First-principles data

Q: What does hybrid DFT (HSE06) give for SrHOBr (P63mc)?
A: The lowest optical phonon at the zone centre (negative if imaginary) is 35.05 cm⁻¹.

Task: estimate the HSE12s result for InPtRhTi (I-4m2).
Answer: density of states within about 0.2 eV of the Fermi level 0.108 states/eV per atom

Task: estimate the HSE03 result for γ-MoC (P-6m2) (+1% biaxial strain in the (0001) plane) (remark: without LO-TO splitting).
Answer: highest zone-center phonon frequency 608 cm-1

Task: estimate the rMS-RPBEl result for Li2InGaSe4 (I-42m) (remark: doubtful).
Answer: hole mass (harmonic mean over directions) 0.524 m_e

Q: What does rMS-RPBEl give for TaAu5 (P4/mmm)?
A: The calculated band gap is 0.0 eV.

Task: estimate the SOGGA11-X result for HgCdBe2Se4 (I-4).
Answer: calculated band gap 4.0 eV

When CaSe (Fm-3m) is measured, the bulk modulus is 51 GPa (equation of state).
Q: What does DFT (r2SCAN) give for rock-salt CaSe (Fm-3m)?
A: The bulk modulus is 52 GPa.

Experimentally, NiAsSe (P213) has a volume of 16.66 Å³/atom (diffraction).
Task: estimate the hybrid DFT (HSE06) result for NiAsSe (Pmn21).
Answer: volume 17 Å³/atom

Task: estimate the r2SCAN+rVV10+SOC result for GaSb3Se3Te3 (Pm) (on the lattice of InSb3Se3Te3).
Answer: calculated band gap 0.3 eV

Q: What does DFT (PBEsol) give for HgGeS (P3m1)?
A: The density is 7.674 g/cm³, the mean distance to the nearest neighbour is 2.658 Å and the mean distance from the Ge site to its 6 nearest neighbours is 2.739 Å.

Q: What does r2SCAN+D3(BJ)-ATM give for ZrGe2O6 (P-31m) (+6.75% shear strain between [11-20] and [0001])?
A: The static dielectric constant is 24.

Q: What does optPBE-vdW give for InAgMg (F-43m)?
A: The formation energy is -0.1 eV/atom.

Q: What does r2SCAN+D3(BJ) give for AgCaP (P63/mmc)?
A: The calculated smallest direct gap is 0.552 eV.

Q: What does DFT (r2SCAN) give for AlNaSe2S (Cm)?
A: The mean electron effective mass is 0.10 m_e.

Q: What does DFT (PBEsol) give for BiLaNa2Se3S (Pm)?
A: The hole mass (harmonic mean over directions) is 0.476 m_e, the shear modulus (Hill average) is 21.81 GPa, the Young's modulus (Hill average) is 54.85 GPa, the highest zone-centre vibration of the computed cell is 220.0 cm⁻¹, the energy of mixing from Na2LaBiS4 and Na2LaBiSe4 in the P2/m structure is 9.242 meV/atom and the Poisson's ratio (Hill average) is 0.257.

Q: What does BEEF-vdW give for Cd4Zn2SeTe5 (P3m1) (+3% biaxial strain in the (0001) plane)?
A: The volume is 35 Å³/atom.

Q: What does HSEsol give for Cu3ReV4As4 (I4mm)?
A: The volume is 14 Å³/atom.

Q: What does hybrid DFT (HSE06) give for ScZrGe4 (F-43m)?
A: The density of states within about 0.2 eV of the Fermi level is 0.713 states/eV per atom.

Task: estimate the PET-OMat-S (machine-learned potential) result for Ti2TaMoSi4 (Pmm2).
Answer: volume 15 Å³/atom

Q: What does hybrid DFT (HSE06) give for InGa3PSb2As (Pmm2) (-3% uniaxial strain along [001], other dimensions held)?
A: The calculated band gap is 0.6 eV.

Q: What does DFT (PBEsol) give for ThAg2Na2S4 (C2/m)?
A: The bulk modulus is 37 GPa.

Q: What does DFT-LDA give for W3Nb (P4/mmm)?
A: The formation energy is -0.1 eV/atom.

Q: What does mBEEF give for Al4Cu2PtIr (Cmm2)?
A: The formation energy is -0.7 eV/atom.

Q: What does hybrid DFT (HSE06) give for Ga2AlLa3Mg3Si3 (C2)?
A: The calculated band gap is 0.0 eV.

Q: What does sX-LDA give for PbCl4 (I-42m) (at 4.5 GPa)?
A: The calculated band gap is 2.1 eV.

Q: What does DFT (r2SCAN) give for TaVGe2Si2 (C2/m)?
A: The density is 8.276 g/cm³, the mean distance to the nearest neighbour is 2.655 Å, the lattice constant a is 8.755 Å, the lattice constant b is 3.274 Å, the lattice constant c is 6.527 Å and the β of the conventional cell is 111.7 °.

Q: What does DFT (r2SCAN) give for RbK3F4 (Cmmm)?
A: The formation energy is -2.9 eV/atom.

Q: What does DFT (r2SCAN) give for V2CdO6 (Amm2) (on the lattice of ZnV2O6)?
A: The calculated band gap is 2.0 eV.

Task: estimate the Stillinger-Weber (force field) result for Zn2SSe (P63mc).
Answer: volume 21 Å³/atom

Q: What does DFT (r2SCAN) give for CdRbPO4 (I-4) (remark: without LO-TO splitting)?
A: The highest zone-center phonon frequency is 1024 cm-1.

Measurements on AlTiNi2 (Fm-3m) find a band gap of 0 eV (Heusler, a metal, no gap).
Q: What does DFT (PBEsol) give for Heusler AlTiNi2?
A: The calculated band gap is 0.0 eV.

Experiment gives unstrained Sc2O3 (Ia-3) a band gap of 5.7 eV.
Q: What does DD-r2SCANH give for Sc2O3 (R-3) (on the lattice of In2O3)?
A: The calculated band gap is 6.6 eV.